{"formula": "BaSrCd4P4", "sg": "P-1", "case": "Se substituting for P (site 1 of 2), 1 in 12", "xc": "r2SCAN", "lattice constant a [Å]": 4.439, "lattice constant b [Å]": 7.678, "lattice constant c [Å]": 8.643, "mean distance from the doped site to its 4 nearest neighbours [Å]": 2.895, "change in volume per atom [%]": 1.533}
{"formula": "Li3Bi", "sg": "P63/mmc", "xc": "PBEsol", "lattice constant a [Å]": 4.764, "lattice constant c [Å]": 8.466}
{"formula": "SnSi5", "sg": "P-3m1", "xc": "PBEsol", "lattice constant a [Å]": 3.946, "lattice constant c [Å]": 19.67}
{"formula": "SrPbTi2O6", "sg": "Pmm2", "case": "substitutional nitrogen impurity at the oxygen site (site 2 of 4), 16.7% N", "xc": "r2SCAN", "lattice constant a [Å]": 3.780, "lattice constant b [Å]": 9.621, "lattice constant c [Å]": 3.817, "mean distance from the doped site to its 2 nearest neighbours [Å]": 2.062, "change in volume per atom [%]": 12.06}
{"formula": "delta-AuSn", "xc": "PBEsol", "lattice constant a [Å]": 4.336, "lattice constant c [Å]": 5.539, "density [g/cm³]": 11.63, "mean distance to the nearest neighbour [Å]": 2.815, "shortest distance between two atoms [Å]": 2.769, "lab value": "a = 4.35, c = 5.55 Å (NiAs type (B8)), density 11700 kg/m³ (δ)"}
{"formula": "V2FePd", "sg": "P4/mmm", "xc": "PBE", "lattice constant a [Å]": 2.707, "lattice constant c [Å]": 7.128}
{"formula": "TiO2(B)", "sg": "C2/m", "xc": "PBE", "lattice constant a [Å]": 12.26, "lattice constant b [Å]": 3.752, "lattice constant c [Å]": 6.614, "density [g/cm³]": 3.647, "mean distance to the nearest neighbour [Å]": 1.860, "β of the conventional cell [°]": 107.0, "lab value": "a = 12.179, b = 3.741, c = 6.525 Å (powder, diffraction, on the paper's own axes), density 3.73 g/cm³ (TiO2(B), monoclinic)"}
{"formula": "AgAlTe2", "sg": "I-42d", "xc": "PBE", "lattice constant a [Å]": 6.409, "lattice constant c [Å]": 12.24, "density [g/cm³]": 5.152, "mean distance to the nearest neighbour [Å]": 2.699, "mean distance from Al to its 4 nearest neighbours [Å]": 2.661, "lab value": "a = 6.309, c = 11.85 Å (chalcopyrite, 298 K)"}
{"formula": "TaW2Si6", "sg": "C2/m", "case": "substitutional manganese impurity at the tungsten site, 1 in 6", "xc": "PBE", "lattice constant a [Å]": 8.567, "lattice constant b [Å]": 3.219, "lattice constant c [Å]": 9.744, "mean distance from the doped site to its 10 nearest neighbours [Å]": 2.596, "change in volume per atom [%]": -1.415}
{"formula": "FeCo2Ni3", "sg": "C2/m", "xc": "PBEsol", "lattice constant a [Å]": 4.246, "lattice constant b [Å]": 7.358, "lattice constant c [Å]": 4.276, "density [g/cm³]": 9.216, "mean distance to the nearest neighbour [Å]": 2.443, "β of the conventional cell [°]": 109.3}
{"formula": "HfZrN", "sg": "Pmn21", "xc": "PBEsol", "lattice constant a [Å]": 3.244, "lattice constant b [Å]": 5.407, "lattice constant c [Å]": 5.263, "density [g/cm³]": 10.21, "mean distance to the nearest neighbour [Å]": 2.230, "shortest distance between two atoms [Å]": 2.219}
{"formula": "ZrMoN2", "sg": "P-6m2", "xc": "PBEsol", "lattice constant a [Å]": 2.977, "lattice constant c [Å]": 5.574, "density [g/cm³]": 8.351, "mean distance to the nearest neighbour [Å]": 2.177, "shortest distance between two atoms [Å]": 2.140}
{"formula": "BaSnS2", "case": "slab cut parallel to the (010) plane, about 12 Å thick", "xc": "PBEsol", "lattice constant a [Å]": 6.063, "lattice constant b [Å]": 6.213, "mean distance to the nearest neighbour [Å]": 2.683, "height between the outermost atoms [Å]": 9.118}
{"formula": "MoSiAs", "sg": "P4/nmm", "case": "substitutional germanium impurity at the silicon site, 1 in 8", "xc": "r2SCAN", "lattice constant a [Å]": 3.472, "lattice constant c [Å]": 7.712, "mean distance from the doped site to its 8 nearest neighbours [Å]": 2.572, "change in volume per atom [%]": 0.661}
{"formula": "GeSiO4", "sg": "Cmmm", "case": "F substituting for O (next to 1 Ge and 2 Si), 1 in 16", "xc": "PBEsol", "lattice constant a [Å]": 6.080, "lattice constant b [Å]": 6.297, "lattice constant c [Å]": 2.841, "mean distance from the doped site to its 3 nearest neighbours [Å]": 2.050, "change in volume per atom [%]": 4.103}
{"formula": "Ba2NbRuO6", "sg": "Fm-3m", "case": "substitutional yttrium impurity at the barium site, 1 in 8", "xc": "PBE", "lattice constant a [Å]": 8.135, "mean distance from the doped site to its 12 nearest neighbours [Å]": 2.803, "change in volume per atom [%]": -0.375}